Simulation summary

HSE06+D3 predicts that ScGaS2 (space group R-3m, no. 166) has a calculated Eg of 0.61 eV.
hybrid DFT (HSE06) gives SrP2N4 (space group P21) a calculated Eg of 5.49 eV.
DFT (r2SCAN) predicts that Na3SbS4 (space group R3c, no. 161) has a calculated Eg of 2.41 eV.
hybrid DFT (HSE06) predicts that YZnAsO (space group P4/nmm) has a calculated Eg of 1.81 eV. Measurements on YZnAsO (P4/nmm) find a band gap of 1.9 eV (optical).
hybrid DFT (HSE06) predicts that PdS6Cl2 (space group P21/c, no. 14) has a calculated Eg of 2.98 eV.
hybrid DFT (HSE06) predicts that TlAlO2 (space group Ima2, no. 46) has a calculated Eg of 3.71 eV.
TASK gives Li2TiCl6 (space group C2/m, no. 12) a calculated Eg of 2.77 eV.
hybrid DFT (HSE06) gives BaLaI5 (space group P21/m, no. 11) a calculated Eg of 3.15 eV.
DFT (r2SCAN) predicts that Be4Al5B11O28 (space group P1, no. 1) has a calculated Eg of 7.09 eV.
DD-RSH-CAM with spin-orbit coupling predicts that PbCdBr3 (space group R-3, no. 148) has a calculated Eg of 2.04 eV.
hybrid DFT (HSE06) predicts that MoSeBr (space group F-43m, no. 216) has a calculated Eg of 1.72 eV.
DFT (r2SCAN) predicts that MnFeSb (space group P4/nmm, no. 129) has a calculated Eg of 0.00 eV.